DFT results

rhombohedral In2Ga5As6Sb (R3m); PBEsol0; theoretical largest gap near EF: 0.819 eV; theoretical HOMO-LUMO energy gap ΔEHL: 0.819 eV
alpha-silver aluminum oxide; DSH; theoretical largest gap near EF: 3.290 eV; theoretical HOMO-LUMO energy gap ΔEHL: 3.290 eV; vs measured: band gap 3.2 eV (3-layer polytype, powder, diffuse reflectance)
cubic calcium metasilicate perovskite, tin substituting for silicon, 1 in 8; HSE06; theoretical largest gap near EF: 5.338 eV; theoretical HOMO-LUMO energy gap ΔEHL: 5.338 eV
rhombohedral Cd5Zn2S4Se3 (R3m), neutral vacant selenium site (site 2 of 3), 42-atom cell; HSE06; theoretical largest gap near EF: 1.480 eV; theoretical HOMO-LUMO energy gap ΔEHL: 1.480 eV
monoclinic Ga2SSeTe (Cc), bromine substituting for selenium, 1 in 6; HSE06; theoretical largest gap near EF: 1.692 eV; theoretical HOMO-LUMO energy gap ΔEHL: 0.000 eV
monoclinic Cd2HgSeTe2 (Cm), chlorine substituting for selenium, 1 in 6; HSE06; theoretical largest gap near EF: 0.774 eV; theoretical HOMO-LUMO energy gap ΔEHL: 0.000 eV
Ag4TiTe4 (I-42m); vdW-DF-cx; theoretical largest gap near EF: 1.000 eV; theoretical HOMO-LUMO energy gap ΔEHL: 1.000 eV
tetragonal MgHg2Zn2Se5 (I-4m2); HSE06; theoretical largest gap near EF: 1.342 eV; theoretical HOMO-LUMO energy gap ΔEHL: 1.342 eV
rhombohedral MgBiO3 (R3), calcium substituting for magnesium (site 1 of 2), 1 in 8; LDA; theoretical largest gap near EF: 1.051 eV; theoretical HOMO-LUMO energy gap ΔEHL: 1.051 eV
orthorhombic Zr2N2O (Immm), vanadium substituting for zirconium, under +3% of biaxial strain in the (100) plane (on the ordered crystal's own axes), 25% V; GW (G₀W₀@r2SCAN) (remark: doubtful); theoretical largest gap near EF: 1.397 eV
orthorhombic Cs2Pt3S4 (Fmmm), neutral platinum-on-sulfur antisite, 36-atom cell; HSE06; theoretical largest gap near EF: 2.317 eV; theoretical HOMO-LUMO energy gap ΔEHL: 2.317 eV
tetragonal Ba2BiNbO6 (I4/m), neutral niobium-on-bismuth antisite, 40-atom cell; HISS (remark: doubtful); theoretical largest gap near EF: 1.586 eV; vs measured: Ba2BiNbO6 (double perovskite, R-3): band gap 2.8 eV (film, 300 K, UV-vis-NIR absorption)
rhombohedral Te4O9 (R-3), arsenic substituting for tellurium (6-fold site), 1 in 8; CAM-B3LYP; theoretical largest gap near EF: 4.431 eV; theoretical HOMO-LUMO energy gap ΔEHL: 0.000 eV
GaAlPSb (P3m1); HSE06; theoretical largest gap near EF: 0.216 eV; theoretical HOMO-LUMO energy gap ΔEHL: 0.216 eV
monoclinic Cd3SeTe2 (P2), neutral vacant tellurium site (site 3 of 3), 24-atom cell; r2SCAN; theoretical largest gap near EF: 1.344 eV; theoretical HOMO-LUMO energy gap ΔEHL: 1.344 eV
orthorhombic Al8P6AsSb (Amm2), selenium substituting for arsenic, 1 in 4; BEEF-vdW; theoretical largest gap near EF: 1.129 eV; theoretical HOMO-LUMO energy gap ΔEHL: 0.000 eV
MgSiO3 post-perovskite (Cmcm), Se substituting for Si, 8.33% Se; r2SCAN+D4; theoretical largest gap near EF: 3.435 eV; theoretical HOMO-LUMO energy gap ΔEHL: 3.435 eV; vs measured: undoped MgSiO3 (enstatite, Pbca): band gap 8.8 eV (300 K, normal-incidence specular reflectance)
monoclinic La4N2Se3 (C2/c), germanium substituting for nitrogen, 12.5% Ge; DD-RSH-CAM (remark: doubtful); theoretical largest gap near EF: 1.160 eV
CaMgP2Se6, neutral vacant selenium site in a sheet, 30-atom cell; PBEsol; theoretical largest gap near EF: 2.094 eV; theoretical HOMO-LUMO energy gap ΔEHL: 2.094 eV
wolframite-type magnesium molybdate, iridium substituting for magnesium, 1 in 4; r2SCAN; theoretical largest gap near EF: 1.097 eV; theoretical HOMO-LUMO energy gap ΔEHL: 0.000 eV; vs measured: MgMoO4 (C2/m): optical gap 4.97 eV (the energy at which the edge's Urbach tails converge, from 100 to 500 K, by optical absorption, on a single crystal)
trigonal Hf2TiSnS8 (P3m1); rVV10; theoretical largest gap near EF: 0.438 eV; theoretical HOMO-LUMO energy gap ΔEHL: 0.438 eV
tetragonal PbPdF4 (I4/mcm), copper substituting for palladium, 1 in 4; r2SCAN (remark: doubtful); theoretical largest gap near EF: 1.230 eV; theoretical HOMO-LUMO energy gap ΔEHL: 1.230 eV
half-Heusler HfRhAs; HSE06; theoretical largest gap near EF: 1.070 eV; theoretical HOMO-LUMO energy gap ΔEHL: 1.070 eV
In7GaSe8, neutral Se vacancy (site 1 of 4) in a sheet, 32-atom cell; HSE06; theoretical largest gap near EF: 1.235 eV; theoretical HOMO-LUMO energy gap ΔEHL: 1.235 eV
Rb2AgFeF6 (Fm-3m); HSE06 (remark: not the ground state); theoretical largest gap near EF: 3.209 eV; theoretical HOMO-LUMO energy gap ΔEHL: 3.209 eV; maximum site-projected spin moment: 4.323 μ_B
triclinic CdHgZn2Se4 (P1); HISS; theoretical largest gap near EF: 1.585 eV; theoretical HOMO-LUMO energy gap ΔEHL: 1.585 eV
orthorhombic strontium yttrium oxide (Cmcm), calcium substituting for strontium, 1 in 4; HSE12s; theoretical largest gap near EF: 4.976 eV; theoretical HOMO-LUMO energy gap ΔEHL: 4.976 eV; vs measured: undoped SrY2O4 (Pnma): band gap 6.1 eV (vacuum-ultraviolet reflectance)
Ba3MoO6 (P21/c), Sr substituting for Ba (6-fold site), 1 in 12; DD-RSH-CAM; theoretical largest gap near EF: 4.652 eV; theoretical HOMO-LUMO energy gap ΔEHL: 4.652 eV
Ga7CuTe9 (P1), far pair; BEEF-vdW; theoretical largest gap near EF: 0.673 eV; theoretical HOMO-LUMO energy gap ΔEHL: 0.673 eV
monoclinic Sr2Bi2O5 (P21/m); HSE06; theoretical largest gap near EF: 3.210 eV; theoretical HOMO-LUMO energy gap ΔEHL: 3.210 eV
pyroxene CaZnGe2O6, gallium substituting for germanium, 1 in 8; DD-RSH-CAM (remark: doubtful); theoretical largest gap near EF: 3.502 eV
CdI2-type hafnium diselenide, molybdenum substituting for hafnium, 1 in 9; HSE06; theoretical largest gap near EF: 0.924 eV; theoretical HOMO-LUMO energy gap ΔEHL: 0.000 eV; total magnetization of the cell: 2 μ_B; maximum site-projected spin moment: 2.064 μ_B; vs measured: undoped HfSe2 (P-3m1): band gap 1.1 eV